Computed values

formula & symmetry & system & measured & functional & volume [Å³ per atom] \\
\hline
trigonal AuCuSnBi intermetallic & P3m1 & - & - & PET-OMat-S (machine-learned potential) & 22.9 \\
GaAlO3 & Cm & -2.25% biaxial strain in the (100) plane & - & DFT (PBEsol) & 9.8 \\
cubic ErS (erbium sulfide) & F-43m & biaxially strained by -1.5% in the (001) plane & unstrained ErS (Fm-3m): volume 20.15 Å³/atom (diffraction) & DFT (PBE) & 29.9 \\
tetragonal CrTaN$_2$ (chromium tantalum nitride) & P4/mmm & AFM, alternating (110) planes & - & DFT (PBE) & 10.0 \\
tetragonal RuSn$_2$ intermetallic & I4/mcm & pressurized to 15 GPa & RuSn2 (I4/mcm) at ambient pressure: volume 19.37 Å³/atom (diffraction) & DFT (PBEsol) & 17.6 \\
rhombohedral In$_6$GaSbAs$_6$ & R3m & pressurized to 1.5 GPa & - & MACE-MPA-0 (machine-learned potential) & 28.9 \\
trigonal ordered Ga$_{0.5}$Al$_{0.5}$As & P3m1 & - & - & GFN1-xTB (tight binding) & 22.8 \\
hexagonal Zr$_5$Sn$_3$O (zirconium tin oxide) & P6$_3$/mcm & - & - & PET-OMAD-S (machine-learned potential) & 19.2 \\
trigonal CaCdZnSe$_3$ (calcium cadmium zinc selenide) & P3m1 & - & - & DFT (r2SCAN) & 28.6 \\
cubic LiMg$_2$Tl intermetallic & Fm-3m & - & volume 19.97 Å³/atom (diffraction) & DFT (r2SCAN) & 20.4 \\
orthorhombic VMoN$_2$ (vanadium molybdenum nitride) & Pmm2 & - & - & DFT (PBEsol) & 9.2 \\
orthorhombic CdCoAl$_4$ intermetallic & Pmma & - & - & DFT (PBEsol) & 16.1 \\
tetragonal WMoO$_5$ (tungsten molybdenum oxide) & I4mm & - & - & DFT (PBE) & 17.9 \\
monoclinic Nb$_3$W$_4$ intermetallic & Cm & - & - & DFT (PBE) & 16.8 \\
tetrataenite (NiFe) & - & initial space group Cmmm & volume 11.49 Å³/atom (diffraction) & EAM (force field) & 10.3 \\
hexagonal TiMoN$_2$ (titanium molybdenum nitride) & P6$_3$/mmc & biaxially strained by -2% in the (0001) plane & - & DFT (PBEsol) & 9.3 \\
tetragonal In$_2$GaAs$_3$ (indium gallium arsenide) & I-4m2 & biaxially strained by +2.4% in the (001) plane & - & PET-OMat-S (machine-learned potential) & 28.3 \\
tetragonal Ba$_2$ZrSnO$_6$ (barium zirconium tin oxide) & P4/mmm & - & - & rigid-ion Morse (force field) & 14.4 \\
hexagonal NbWSe$_4$ (niobium tungsten selenide) & P-6m2 & biaxially strained by +3.6% in the (0001) plane & - & rev-vdW-DF2 & 23.0 \\
Na2SnBr3I3 & Fmm2 & - & - & PET-MAD-S 1.6 (machine-learned potential) & 41.1 \\
cubic Au$_2$Pb intermetallic & Fd-3m & biaxially strained by +1.6% in the (001) plane & unstrained Au2Pb (Fd-3m): volume 20.75 Å³/atom (diffraction) & EAM (force field) & 21.3 \\
tetragonal Sc$_3$Ge$_2$N$_3$O$_4$ & I-4m2 & - & - & DFT (PBEsol) & 10.5 \\
Zr3Se2S4 & P-1 & +0.5% biaxial strain in the (001) plane & - & CHGNet 0.3.0+D3(BJ) (machine-learned potential) & 23.4 \\
tetragonal Sr$_2$HfSnO$_6$ (strontium hafnium tin oxide) & P4/mmm & pressurized to 7.5 GPa & - & MACE-MPA-0+D3(BJ) (machine-learned potential) & 13.2 \\